Simulation summary

Mo3Si5C8 (space group P3m1) by mBEEF → cell volume per atom 11.2 A^3/atom
tetragonal ordered Zr0.5Ti0.5O2 (space group No. 109), at 6 GPa by PET-OMAD-S+D3(BJ) (machine-learned potential) → cell volume per atom 11.0 A^3/atom
A15 Mo3Pt (space group No. 223) by DFT-LDA → cell volume per atom 15.0 A^3/atom; vs experiment: volume 15.50 Å³/atom (diffraction)
trigonal PbSb2O6 (space group No. 162), at 2.5 GPa by DFT (PBEsol) → cell volume per atom 14.2 A^3/atom; vs experiment: PbSb2O6 (P-31m) at ambient pressure: volume 14.49 Å³/atom (diffraction)
tetragonal intermetallic MgY2 (space group No. 139), +2.25% isotropic strain within the (100) plane by hybrid DFT (HSE06) → cell volume per atom 30.7 A^3/atom
CaLa3Pd2Si2 (space group P1) by DFT (PBEsol) → cell volume per atom 24.7 A^3/atom
tetragonal intermetallic Co3Ni2 (space group No. 123) by EAM (force field) → cell volume per atom 11.1 A^3/atom
wurtzite ZnSe, uniaxial strain ∥ [11-20]: -3% by DFT (PBEsol) → cell volume per atom 22.1 A^3/atom; vs experiment: unstrained ZnSe (P63mc): volume 22.39 Å³/atom (diffraction)
monoclinic NiSi2P3 (space group No. 8), Imm2 ordering by BEEF-vdW → cell volume per atom 17.5 A^3/atom
monoclinic intermetallic AgCu3 (space group No. 12), +1.2% isotropic strain within the (001) plane by PET-MAD-S 1.6 (machine-learned potential) → cell volume per atom 13.1 A^3/atom
monoclinic intermetallic Nb2Ni2Zn3 (space group No. 12), uniaxial strain ∥ [010]: +1% by SevenNet-l3i5 (machine-learned potential) → cell volume per atom 14.4 A^3/atom
orthorhombic barium bismuth oxide Ba2Bi2O5 (space group No. 46), -1.5% isotropic strain within the (001) plane by DFT (PBEsol) → cell volume per atom 19.0 A^3/atom